Computed values

Zn5CdS3Se3 (Cm), ε_biax = +3% in the (100) plane by PW91 → calculated smallest direct gap 1.466 eV
TiZrBa2O6 (P4/mmm) by r2SCAN meta-GGA → volume 13.8 Å³ per atom
GeSnS2Se2, sheet by DFT (PBEsol) (remark: doubtful) → mean electron effective mass 0.34 electron masses
CdHgSSe (Pmm2), +1.2% biaxial strain in the (001) plane by DFT (PBE) → calculated band gap 0.00 eV
Sc2YN3 (I4/mmm) by DFT (PBEsol) (remark: doubtful: two programs disagree under PBEsol) → lowest optical phonon at the zone centre (negative if imaginary) 88.46 cm⁻¹
MoPt2 (Immm), -1.2% biaxial strain in the (001) plane by PET-OMAD-S (machine-learned potential) → energy relative to the unstrained cell 7.572 meV/atom, mean in-plane stress, positive in tension -6.905 GPa
MoSiC2 (P-4m2), ε_biax = +3% in the (001) plane, all other strains zero by r2SCAN meta-GGA → density of states within about 0.2 eV of the Fermi level 0.670 states/eV per atom, mean Fermi velocity 3.886 10⁵ m/s, energy relative to the unstrained cell 27.88 meV/atom, mean in-plane stress, positive in tension 11.89 GPa
MgBaGe (F-43m) by vdW-DF-cx → volume 32.3 Å³ per atom [expt.: MgBaGe (P4/nmm): volume 28.42 Å³/atom (diffraction)]
La2FeSiO6 (P-1) by SevenNet-l3i5 (machine-learned potential) (remark: not the ground state) → lowest optical phonon at the zone centre (negative if imaginary) 52.26 cm⁻¹
CoNi4Si10 (R-3m), +2% uniaxial strain along [0001] by r2SCAN+rVV10 → density of states within about 0.4 eV of the Fermi level 0.203 states/eV per atom, energy relative to the unstrained cell 4.230 meV/atom, uniaxial stress, positive in tension 5.270 GPa
TiZrPb2O6 (P4mm), ε_biax = +1.2% in the (001) plane by r2SCAN meta-GGA → volume 13.7 Å³ per atom
MnSnSe3 (R3), +1% uniaxial strain along [0001] by DFT (PBE) → density of states within about 0.2 eV of the Fermi level 0.413 states/eV per atom, spin polarisation near the Fermi level 10.58 %, largest spin moment on one atom 4.020 μB, energy relative to the unstrained cell 0.254 meV/atom, uniaxial stress, positive in tension 0.380 GPa
rock-salt TiC by DFT (PBEsol) → volume 9.9 Å³ per atom [expt.: volume 10.13 Å³/atom (diffraction)]
MoWO6 (P4mm), at 3 GPa by DFT (PBE) → volume 14.1 Å³ per atom
PtZrS2Se2, isolated sheet, in-plane uniaxial ε = +3%, ⊥ shortest lattice translation, other dimensions kept constant by DFT (PBE) (remark: doubtful) → ionization potential 5.41 eV
Cu5NiSn2 (Amm2) by MS2 (remark: doubtful: it includes the strain energy of another functional's geometry) → formation energy -0.07 eV per atom
1T-PtTe2 by DFT-LDA → density of states within about 0.2 eV of the Fermi level 0.414 states/eV per atom, mean Fermi velocity 5.982 10⁵ m/s, shear modulus (Hill average) 36.93 GPa, Young's modulus (Hill average) 94.90 GPa, elastic constant C11 158.6 GPa, elastic constant C12 59.38 GPa
BaSrTi2O6 (Cm) by DFT (PBEsol) → lattice constant a 5.578 Å, lattice constant b 5.569 Å, lattice constant c 7.874 Å, density 5.657 g/cm³, mean distance to the nearest neighbour 2.052 Å, β of the conventional cell 90.13 °
Ge2CTe6 (C222) by DFT-LDA (remark: doubtful: it includes the strain energy of another functional's geometry) → formation energy 0.63 eV per atom
TaLi2SbO6 (P4/m), at 12 GPa by HSE06@PBE → calculated band gap 3.84 eV
wurtzite H4NF by DFT-LDA → mean electron effective mass 0.58 electron masses
ZnMgO2 (Pmn21) by DFT (PBEsol) → bulk modulus 120 GPa
GeSb2SeTe3, isolated sheet, uniaxially strained in-plane by +3.6%, normal to a shortest lattice vector by MACE-MPA-0 (machine-learned potential) → energy relative to the unstrained cell 4.599 meV/atom, uniaxial stress, positive in tension 1.835 N/m
Al2PAs (P-4m2), +3.6% shear deformation between [100] and [001] by DFT (PBE) → mean distance to the nearest neighbour 2.405 Å, shortest distance from P to its first shell of neighbours 2.387 Å, longest distance from P to its first shell of neighbours 2.421 Å